r2SCAN+U gives NpLiCl5 (space group C2/c) an average volume per atom of 30.8 Å3/atom.

r2SCAN+U gives PuTl2RbCl6 (space group P2_1/c) an average volume per atom of 33.9 Å3/atom.

r²SCAN gives B2 MgDy an average volume per atom of 27.2 Å3/atom. As measured, MgDy (Pm-3m) has a volume of 27.13 Å³/atom (diffraction).

r²SCAN predicts that GaNiHf4 (space group I422) has an average volume per atom of 18.7 Å3/atom.

r2SCAN+U gives AlMn3RbO8 (space group Cm) an average volume per atom of 10.6 Å3/atom.

r²SCAN gives SnAgLu (space group P6_3mc) an average volume per atom of 22.8 Å3/atom.

r²SCAN gives Pt2CuK2O6 (space group C2/m) an average volume per atom of 13.9 Å3/atom.

r²SCAN predicts that Mo2CaBaO8 (space group I-4m2) has an average volume per atom of 17.1 Å3/atom.